Crystal	Symmetry	Case	Theory	Remark	Result	experiment
Pt2Sn2S7Se	No. 8	-1.5% [100] uniaxial strain	r2SCAN+D3(BJ)	-	lattice constant a 12.97 angstrom; b 3.622 angstrom; c 12.46 angstrom; mass per unit volume 5.985 g/cm3; average nearest-neighbor distance ⟨d_NN⟩ 2.454 angstrom; shortest Pt nearest-neighbour distance 2.384 angstrom	-
Ga3In2N5	No. 160	-	PBEsol	-	cell volume per atom 13.0 Å3/atom	-
Pb2Si4CGe5	No. 156	-	LDA	doubtful: it includes the strain energy of another functional's geometry	ΔH_f 0.43 eV per atom	-
Al2CaSi2	No. 164	under biaxial strain of +3% in the (0001) plane	SevenNet-0 (machine-learned potential)	-	min. optical phonon freq. at Γ (imag. as negative) 82.37 cm^-1	-
B2 NiMn	Pm-3m	-	SevenNet-0 (machine-learned potential)	-	ΔH_f -0.07 eV per atom	-
Al2SeS	No. 186	-	PBE+D3(BJ)	-	calculated energy gap 1.21 eV	-
beta-iron monoboride	-	under biaxial strain of +1% in the (001) plane	PET-OMat-S (machine-learned potential)	-	cell volume per atom 8.1 Å3/atom	unstrained FeB (Pnma): volume = 8.23 Å³/atom (300 K, diffraction)
CaPd2Si2	I4/mmm	-	PBE	-	ρ_0λ along c 11.74 10⁻¹⁶ Ω m²	-
Ga4P3As	No. 38	-	PBE	-	calculated smallest direct gap 1.097 eV	-
Zn2Ca3SrN4	No. 38	under biaxial strain of +0.75% in the (001) plane	PBEsol	-	calculated energy gap 0.74 eV	-
L12 Au3Ag	Pm-3m	-	WC	doubtful	electronic density of states near the Fermi level (within about 0.2 eV) 0.268 states/eV per atom; avg. Fermi velocity v_F 10.09 10⁵ m/s	-
RuSe2	Pnnm	-	PBEsol	-	calculated energy gap 0.61 eV	RuSe2 (Pa-3): band gap = 0.9 eV
Zn3HgCdS5	No. 160	-	PBEsol	-	CBM effective mass 0.11 m_0	-
HfZr2GeO8	I-4	+1% biaxial strain in the (001) plane	PBEsol	-	lattice constant a 5.042 angstrom; c 10.34 angstrom; mass per unit volume 7.093 g/cm3; average nearest-neighbor distance ⟨d_NN⟩ 1.952 angstrom; shortest Zr nearest-neighbour distance 2.051 angstrom; first-shell Zr bond distance (max.) 2.245 angstrom	-
wurtzite silicon carbide	-	-	PBEsol	-	compression modulus 223 GPa	SiC (phase not stated): bulk modulus = 221.14 GPa (ceramic, 298 K, hot-pressed)
Pb3Se2Te	No. 164	under biaxial strain of -1.5% in the (0001) plane	MACE-MPA-0 (machine-learned potential)	-	cell volume per atom 31.4 Å3/atom	-
nickel(II) oxide	No. 166	strained +5.4% in shear between [1-100] and [0001]	PBEsol	doubtful: the k-points may have missed a band edge, or a crossing of bands	calculated energy gap 0.65 eV	unstrained NiO (R-3m): band gap = 4.0 eV (powder, O K-edge x-ray emission and absorption)
InScY2N4	No. 8	under biaxial strain of +1% in the (001) plane	PBEsol	without LO-TO splitting	highest optical phonon frequency at Γ 583 cm^-1	-
Mo2TeS3	Cm	-	CHGNet 0.3.0+D3(BJ) (machine-learned potential)	-	cell volume per atom 18.5 Å3/atom	-
Sn2CaBaO6	No. 123	under biaxial strain of -0.8% in the (001) plane	MACE-MPA-0 (machine-learned potential)	-	strain energy 1.749 meV per atom; average in-plane stress (σ_xx + σ_yy)/2 (tensile > 0) -2.548 GPa	-
InSbPAs	No. 25	-	PBE+D3(BJ)	-	calculated energy gap 0.00 eV	-
BiSbTe2	No. 156	-	r2SCAN+rVV10	-	cell volume per atom 33.6 Å3/atom	-
V2WMo2C5	R-3m	-	r2SCAN+rVV10	-	electronic density of states near the Fermi level (within about 0.2 eV) 0.460 states/eV per atom	-
elemental silver	-	-	LDA	-	cell volume per atom 16.1 Å3/atom	volume = 17.06 Å³/atom (diffraction)